Compound  Symmetry  System  Method  Remark  Result  measured
WMoRuRh  Pmmm  neutral Ru-on-W antisite, 32-atom cell, from the pure elements  DFT-PBEsol  -  formation energy 0.14 eV  -
thortveitite-type In2Ge2O7  -  -  DFT-HSE06  -  computed widest gap near the Fermi level 3.887 eV; computed gap between filled and empty levels 3.887 eV  band gap 4.43 eV
brownmillerite-type Al2Ca2O5  -  sodium atom occupying an aluminum lattice site (Na_Al) (4-fold site), substitution level 1/8  DFT-PBEsol  doubtful: the moment doesn't fit the electron count, so bands are partly filled on this k-mesh  computed widest gap near the Fermi level 3.856 eV; computed gap between filled and empty levels 0.000 eV  -
Ba2ThS6  P42/nmc  (100) surface, 5.5 Å film  DFT-PBEsol  -  ionization potential 4.62 eV  -
monoclinic intermetallic Sr3Au4Al2 (010) surface  No. 12  film 6.9 angstroms in thickness  DFT-HSE06  -  computed band gap 0.00 eV  -
monoclinic molybdenum vanadium telluride MoVTe4  No. 8  isolated sheet, 2-layer  mBEEF  doubtful  work function 5.09 eV  -
tetragonal intermetallic MoCr4  No. 87  -  DFT-PBEsol  -  computed band gap 0.00 eV  -
hexagonal titanium tantalum germanide Ti3Ta2Ge3  No. 193  neutral titanium-on-germanium antisite defect (Ti_Ge), 32 atoms/cell  DFT-r2SCAN  -  mean outward shift of the defect site's first shell of neighbours 0.020 Å; largest shift of a host atom 0.180 Å  -
trigonal PdNaO6I  No. 149  sulfur atom occupying an oxygen lattice site (S_O), 5.56% S doping  DFT-HSE06  -  computed widest gap near the Fermi level 2.530 eV; computed gap between filled and empty levels 2.530 eV  -
ReCr2O6  P42/mnm  -  DFT-r2SCAN  -  lattice constant a 4.517 Å; lattice constant c 9.012 Å; density 6.977 g/cm³; mean distance to the nearest neighbour 1.926 Å; shortest distance between two atoms 1.901 Å  a = 4.542, c = 8.917 Å (diffraction)
orthorhombic intermetallic Ti2Ni3 (001) surface  No. 63  film 6.4 angstroms in thickness  DFT-PBEsol  -  density of states within about 0.2 eV of the Fermi level 0.883 states/eV per atom  -
hexagonal intermetallic LaPdSn (10-10) surface  No. 189  film 13.1 angstroms in thickness  HISS  -  work function 2.73 eV  -
orthorhombic intermetallic Nb6TaMo  No. 63  -  DFT-PBEsol  -  volume 17.2 Å³ per atom  -
trigonal ScRbGeBr6 (11-20) surface  No. 149  film 10.5 angstroms in thickness  PET-MAD-S 1.6+D3(BJ) (machine-learned potential)  -  surface energy 0.24 J/m²  -
Hf2Co2In  P4/mbm  (100) surface, 7.1 Å film  DFT-r2SCAN  -  surface energy 1.95 J/m²  -
hexagonal zirconium titanium gallium antimonide Zr3Ti3GaSb2  No. 189  -  DFT (LDA)  -  density of states within about 0.4 eV of the Fermi level 0.644 states/eV per atom  -